Simulation summary

According to HISS, L10 FeCo has a V/N of 11.8 Å³/atom. In the lab, FeCo (Pm-3m) shows a volume of 11.66 Å³/atom (diffraction).

At the MEAM (force field) level, gamma′-TiCo3 (ε_biax = +1.5% in the (001) plane, all other strains zero) shows a lowest zone-center optical phonon frequency (negative if imaginary) of 164.8 cm^-1.

At the HSE06 level, 2H-AuAlO2 shows a calculated band gap of 1.71 eV.

At the HSE06 level, MoIr2Zn (#123) (remark: without LO-TO splitting) shows a highest phonon wavenumber at q = 0 (without LO–TO splitting) of 259 cm^-1.